DFT results

Compound & Space group & System & Theory & Remark & Result & experimental value \\
\hline
monoclinic Pb$_2$TeO$_5$ & C2/c & - & r2SCAN+rVV10 & - & net moment 0.00 μB per atom & - \\
Pd3Ag5Cd8 & Pm-3m & - & DFT-r2SCAN & - & density 10.14 g/cm³; energy above competing phases 6 meV/atom; cohesive energy 2.41 eV/atom; states at Fermi level 0.30 per eV per atom & - \\
orthorhombic calcium tantalum oxynitride & Pmc2$_1$ & - & DFT-r2SCAN & - & computed band gap 2.01 eV & CaTaO2N (orthorhombic perovskite, Pnma): band gap 2.4 eV (powder, diffuse reflectance) \\
trigonal HfZrN$_2$Se & P-3m1 & temperature: 300 & Boltzmann equation in r2SCAN & - & mean lattice thermal conductivity at 300 K by the Boltzmann equation in r2SCAN 12.87 W/(m K); lattice thermal conductivity in r2SCAN at 300 K in the worst direction 4.21 W/(m K); ratio of the lattice thermal conductivity in r2SCAN at 300 K in the best direction to that in the worst 4.1; mean width of the phonons, as a share of their frequency, in r2SCAN at 300 K 0.7 %; share of the lattice thermal conductivity that is tunnelling between modes at 300 K by the Boltzmann equation in r2SCAN 2 % & - \\
tetragonal BaZnSb$_2$ & P4/nmm & - & r2SCAN+rVV10 & - & net moment 0.00 μB per atom & - \\
trigonal Mg$_2$Ti$_4$C$_3$O$_3$ & P-3m1 & - & DFT-r2SCAN & - & density 4.53 g/cm³; energy above competing phases 26 meV/atom; cohesive energy 6.43 eV/atom; states at Fermi level 0.22 per eV per atom & - \\
orthorhombic TmCd$_3$ & Cmcm & - & DFT-r2SCAN & 4f moments left out & net moment 0.00 μB per atom & - \\
tetragonal ordered Mg$_{0.5}$Hg$_{0.5}$Pt & P4/mmm & - & DFT-r2SCAN & - & net moment 0.00 μB per atom & - \\
tetragonal Ba$_5$CdSb$_2$ & I4/mcm & - & r2SCAN+rVV10 & - & spin polarisation of the current, negative for the minority spin 23 %; root-mean-square Fermi velocity 2.66 10⁵ m/s; lowest plasma frequency of any direction 1.10 eV; resistivity times mean free path 76.1 10⁻¹⁶ Ω m²; resistivity times mean free path, along the best axis 49.0 10⁻¹⁶ Ω m²; resistivity times mean free path, along the worst axis 105.3 10⁻¹⁶ Ω m² & - \\
monoclinic ordered In$_{0.5}$Ga$_{0.5}$S & Cm & - & r2SCAN+rVV10 & - & computed band gap 2.05 eV & - \\
rhombohedral KY$_3$Zn$_4$Te$_2$ & R-3m & - & DFT-r2SCAN & - & spin polarisation of the current, negative for the minority spin 0.0 %; lowest plasma frequency of any direction 0.45 eV; highest plasma frequency of any direction 2.70 eV; resistivity times mean free path 44.1 10⁻¹⁶ Ω m²; resistivity times mean free path, along the best axis 30.2 10⁻¹⁶ Ω m²; resistivity times mean free path, along the worst axis 543.1 10⁻¹⁶ Ω m² & - \\
tetragonal Na$_3$Ba$_5$Pt & I4mm & - & DFT-r2SCAN & - & net moment 0.00 μB per atom & - \\
tetragonal RbRuP & P4/nmm & - & vdW-DF3-opt2 & - & energy of formation -0.54 eV per atom & - \\
monoclinic KBr$_2$Cl & C2/m & - & r2SCAN+rVV10 & - & static permittivity 32.2 & - \\
Rb2HfF6 & P-3m1 & - & DD-r2SCANH with spin-orbit coupling & - & excess of the least direct gap over the band gap by DD-r2SCANH 0.00 eV & - \\
β-VO(PO4) & Pnma & temperature: 300 & Boltzmann equation in r2SCAN & - & mean lattice thermal conductivity at 300 K by the Boltzmann equation in r2SCAN 4.98 W/(m K); lattice thermal conductivity in r2SCAN at 300 K in the worst direction 3.36 W/(m K); ratio of the lattice thermal conductivity in r2SCAN at 300 K in the best direction to that in the worst 2.4; mean width of the phonons, as a share of their frequency, in r2SCAN at 300 K 1.8 %; share of the lattice thermal conductivity that is tunnelling between modes at 300 K by the Boltzmann equation in r2SCAN 11 % & - \\
orthorhombic Ca$_4$Ga$_3$Te & Cmcm & - & r2SCAN, from the Fermi surface & - & mean plasma frequency 2.71 eV & - \\
monoclinic Al$_3$PS$_3$ & Cm & - & the Wannier-Mott model (on r2SCAN's masses and permittivity) & - & radius of the exciton by the Wannier-Mott model 12.4 Å; binding energy of the exciton by the Wannier-Mott model 0.105 eV & - \\
rhombohedral NaZrSe$_2$ & R-3m & - & r2SCAN+rVV10 & - & least plasma energy over polarisations 1.25 eV; share of sunlight that a flat surface absorbs 64 %; plasmonic quality −ε1/ε2 at 633 nm 0.00; reflectance at 633 nm 18 % & - \\
tetragonal Y$_2$HgGe$_2$ & P4/mbm & - & DFT-r2SCAN & - & net moment 0.00 μB per atom & - \\
hexagonal Li$_2$Ba$_3$CuAs$_3$ & P-6m2 & - & r2SCAN+rVV10 & - & density 5.07 g/cm³; energy above competing phases 27 meV/atom; cohesive energy 3.65 eV/atom & - \\
trigonal Na$_2$PbSe$_2$ & P-3m1 & - & DFT-HSE06 & - & computed least direct gap 2.26 eV & - \\
monoclinic zirconium(IV) fluoride & - & - & DFT-r2SCAN & - & electronic permittivity 2.71; lowest optical vibration 86 cm⁻¹; highest vibration at Γ, with the longitudinal shift 690 cm⁻¹; largest principal refractive index 1.67; largest principal Born charge of Zr 6.04 e & - \\
trigonal TiTeS & P-3m1 & - & vdW-DF3-opt2 & - & volume 22.1 Å³ per atom & - \\